formula & space group & case & measured & functional & remark & result \\
\hline
Zr2Nb2C3 & No. 166 & neutral niobium-on-zirconium antisite (NbZr), supercell size: 28 atoms & - & DFT-LDA & - & average DOS within approximately ±0.4 eV of the Fermi level 0.532 states/eV per atom \\
SrHSBr & No. 186 & (11-20) facet, 9.3-Å-thick slab & - & hybrid DFT (HSE06) & - & VBM depth below vacuum 6.77 eV \\
Ag4In4Te7Se & No. 1 & - & - & MACE-MPA-0 (machine-learned potential) & - & shear sound speed (polycrystalline) 1.342 km/s; Debye temperature from elastic constants 138.4 K \\
Ag3VSe4 & P-43m & - & - & hybrid DFT (HSE06) & - & heat of formation -0.45 eV/atom \\
Si2CGe & No. 42 & (100) facet, 7.0-Å-thick slab & - & TM & - & VBM depth below vacuum 4.98 eV \\
Rb2KMnF6 & No. 87 & sulfur-on-fluorine substitution (SF) (4-fold site), sublattice concentration 1/18 & - & DFT (r2SCAN) & - & ΔE_sub 4.17 eV \\
LaNpAu4Ge4 & No. 65 & - & - & DFT (r2SCAN) & - & average DOS within approximately ±0.4 eV of the Fermi level 0.859 states/eV per atom; highest Γ-point phonon frequency of the simulation cell 276.7 cm^-1 \\
Hf2Zr5NbN8 & No. 10 & neutral missing nitrogen atom (VN) (next to 2 Hf and 4 Zr), supercell size: 32 atoms & - & DFT (PBEsol) & - & average DOS within approximately ±0.4 eV of the Fermi level 0.339 states/eV per atom \\
VGa2Al8 & No. 2 & (001) facet, 13.9-Å-thick slab & - & hybrid DFT (HSE06) & doubtful: it includes the strain energy of another functional's geometry & surface formation energy 1.01 J m-2 \\
InGa3P2As2 & Amm2 & Se substituting for As, 1 in 8 & - & DFT (PBEsol) & - & ΔE_sub 0.23 eV \\
Ba3Ti2SnO9 & No. 164 & neutral missing oxygen atom (VO) (next to 1 Sn and 1 Ti), supercell size: 30 atoms & - & DD-r²SCANH & - & theoretical max. energy gap near E_F 2.914 eV; theoretical E_gap (HOMO-LUMO) 2.914 eV \\
Ti3Mo2Si3 & No. 38 & neutral missing titanium atom (VTi) (8-fold site), supercell size: 32 atoms & - & DFT (r2SCAN) & - & average DOS within approximately ±0.4 eV of the Fermi level 0.695 states/eV per atom \\
TiMoCo6Al4 & No. 139 & - & - & DFT (r2SCAN) & - & heat of formation -0.38 eV/atom \\
Ti2Pd2AlSb & I-42d & - & - & DFT (r2SCAN) & - & unit cell dimension a 6.077 Å; unit cell dimension c 12.15 Å \\
EuZn2Ge2 & No. 139 & - & saturation moment per atom = 1.32 μB (powder, in a saturating field, 2 K, magnetization at 5.5 T) & BLYP+U+SOC & - & magnetic moment 1.41 μB/atom \\
ZrAuZn2 & Fm-3m & (110) surface, 4.5 Å film & - & hybrid DFT (HSE06) & doubtful: it includes the strain energy of another functional's geometry & surface formation energy 1.07 J m-2 \\
Sn4GeSiC2 & Pm & - & - & PET-OMat-S (machine-learned potential) & - & heat of formation 0.56 eV/atom \\
Co2ZrSi2 & No. 139 & magnesium-on-cobalt substitution (MgCo), sublattice concentration 1/10 & - & SOGGA & - & average DOS within approximately ±0.4 eV of the Fermi level 0.583 states/eV per atom \\
Cr3W3Os2S8 & P1 & - & - & MACE-MPA-0 (machine-learned potential) & - & G_VRH 45.36 GPa; Young's modulus E in the Hill approximation 119.6 GPa; highest Γ-point phonon frequency of the simulation cell 357.4 cm^-1; Poisson's ratio (Voigt–Reuss–Hill average) 0.319; aggregate compressional wave velocity V_P 4.265 km/s; shear sound speed (polycrystalline) 2.200 km/s \\
VMnRuCo & No. 216 & (110) facet, 4.1-Å-thick slab & - & DFT-LDA & doubtful & magnetic moment 0.88 μB/atom \\
Sc4AsPSb2 & No. 123 & - & - & r²SCAN+SOC & - & average DOS within approximately ±0.4 eV of the Fermi level 0.132 states/eV per atom; mixing enthalpy with respect to P4/mmm Sc2AsSb and P4/mmm Sc2PSb 1.798 meV per atom \\
Pb3Zn2S5 & No. 12 & (010) facet, 8.2-Å-thick slab & - & HSEsol+SOC & - & theoretical minimum direct energy gap 1.823 eV \\
Ge2SbTe2Se & No. 6 & - & - & rVV10 & - & heat of formation -0.05 eV/atom \\
AuAg & No. 51 & - & - & DFT (PBEsol) & - & average volume per atom 16.8 Å³/atom \\
Hf2Ti2VSe10 & - & arsenic-on-selenium substitution (As(Se)) (next to 1 Hf and 2 Ti) in a sheet, 5% As substitution & - & DFT (r2SCAN) & doubtful: the cells may differ in a second way, such as a distortion that only some of them made, so their differences needn't come from the stated change & spin polarisation of the electronic states near the Fermi level 45.57 %; total spin moment m_s of the cell 1.818 μ_B; maximum spin magnetic moment on a single atom 1.273 μ_B \\
Y2TeS & R3m & P substituting for Te, 1 in 13 & - & PET-OMAD-S (machine-learned potential) & - & ΔE_sub 0.15 eV \\
Zr2RuGa3 & No. 194 & (10-10) facet, 9.0-Å-thick slab & - & hybrid DFT (HSE06) & - & average DOS within approximately ±0.2 eV of the Fermi level 0.617 states/eV per atom \\
Mn3FeAl4 & No. 123 & neutral missing manganese atom (VMn) (next to 8 Al and 6 Mn), 32-atom supercell, elemental reference states & - & vdW-DF-cx & doubtful: it includes the strain energy of another functional's geometry & energy of formation 0.79 eV \\
Hg5SSeTe3 & Cm & Bi substituting for Te (site 3 of 3), 1 in 9 & - & rMS-RPBEl & doubtful: it includes the strain energy of another functional's geometry & ΔE_sub 1.10 eV \\
spinel nickel germanate & - & lead-on-germanium substitution (PbGe), sublattice concentration 1/4 & - & vdW-DF2 & doubtful: the moment doesn't fit the electron count, so bands are partly filled on this k-mesh & total spin moment m_s of the cell 15.07 μ_B; maximum spin magnetic moment on a single atom 1.541 μ_B \\
ZrAg5 & No. 123 & - & - & PET-MAD-S 1.6 (machine-learned potential) & - & heat of formation -0.01 eV/atom \\
MgCu3Ga2 & P63/mmc & Sn substituting for Mg, 1 in 6 & - & DFT (PBEsol) & - & average DOS within approximately ±0.4 eV of the Fermi level 0.305 states/eV per atom \\